Simulation summary

Formula & Symmetry & Case & Functional & Result & expt. \\
\hline
Ti4AgAl5 & P4/mmm & - & DFT-HSE06 & electronic density of states near the Fermi level (within about 0.2 eV) 0.399 states/eV per atom & - \\
Fe2Sn2Y & I4/mmm, no. 139 & - & SCAN & electronic density of states near the Fermi level (within about 0.2 eV) 0.413 states/eV per atom; electron spin polarization in an energy window around E_F -46.10 %; largest single-site spin moment (m_max) 2.903 μB & - \\
lithium permanganate & Cmcm, no. 63 & - & DFT-r2SCAN & V/N 11.8 Å³ per atom & volume 12.27 Å³/atom (diffraction) \\
C12H12S4 & P21/c, no. 14 & at 2 GPa & DD-RSH-CAM & calculated bandgap energy 2.93 eV & - \\
SiCl2F3I & Cmce & at 0.5 GPa & HSE12s+SOC & calculated direct band gap 3.693 eV; hole effective mass m_h* harmonically averaged over directions 1.297 mₑ & - \\
MnPtS4 & C2/m, no. 12 & - & BEEF-vdW & magnetization M 0.50 μB/atom & - \\
GaO3Sc & R3m, no. 160 & - & MACE-MPA-0 (machine-learned potential) & formation energy -2.61 eV atom⁻¹ & - \\
C2Sc3 & P-3m1, no. 164 & - & HSEsol+SOC & electronic density of states near the Fermi level (within about 0.2 eV) 0.222 states/eV per atom & - \\